First-principles data

VCo2Ni [R-3m] was studied in GGA-PBEsol, where its V/N equals 11 Å³ per atom.
Within r²SCAN, Li2CdGe [Fm-3m] is found to have a V/N of 16 Å³ per atom.
Experimentally, Nb5Si3 (I4/mcm) has a volume of 16.03 Å³/atom (diffraction). Nb5Si3 [I4/mcm] was studied in r²SCAN, where its V/N equals 16 Å³ per atom.
Tb2Hf2O5Se2 [I4/mmm, No. 139] was studied in r²SCAN, where its V/N equals 17 Å³ per atom.
Within HSEsol, LiInGe2Se6 [Cc, No. 9] is found to have a V/N of 27 Å³ per atom.
Within HSE, ordered Cd0.25Zn0.75O [P3m1, No. 156] is found to have a V/N of 13 Å³ per atom.
LiSbF6 [R-3, No. 148] was studied in optB86b-vdW, where its V/N equals 13 Å³ per atom.
Within r2SCAN+U, NiGeTeO6 [P312, No. 149] is found to have a V/N of 11 Å³ per atom.
Pd3Bi2 [Ibam, No. 72] was studied in r²SCAN, where its V/N equals 21 Å³ per atom.
Within r2SCAN+U, Zn2W3O8 [P63mc] is found to have a V/N of 11 Å³ per atom.
Within r2SCAN+U, Zn2Ga2Ti2O9 [C2/m] (no spin) is found to have a V/N of 11 Å³ per atom.
Within r²SCAN, Ga2Si [I41/amd] is found to have a V/N of 17 Å³ per atom.